Simulation summary

DFT (r2SCAN) gives UPt<sub>2</sub>Al<sub>2</sub> (Cmme) a net magnetization of 0.0 μB per atom.

hybrid DFT (HSE06) predicts that Ba<sub>2</sub>TbSbO<sub>6</sub> (Fm-3m) has a V/N of 15 A^3/atom. Experiment gives it a volume of 15.09 Å³/atom (diffraction).

DFT-PBE gives Zn<sub>2</sub>VO<sub>4</sub> (Imma) a maximum atomic magnetic moment μ<sub>max</sub> of 0.71 Bohr magnetons, a μ_0M_s of 0.00 T and an energy gain of the FM state over the most stable alternative spin configuration of -26 meV per magnetic atom.

DFT (r2SCAN) gives ThMn<sub>2</sub>B<sub>2</sub> (Fddd) a maximum atomic magnetic moment μ<sub>max</sub> of 2.25 Bohr magnetons, a μ_0M_s of 0.00 T, an abs((N_↑ − N_↓)/(N_↑ + N_↓)) at E<sub>F</sub> of 0.0 % and an energy gain of the FM state over the most stable alternative spin configuration of -35.6 meV per magnetic atom.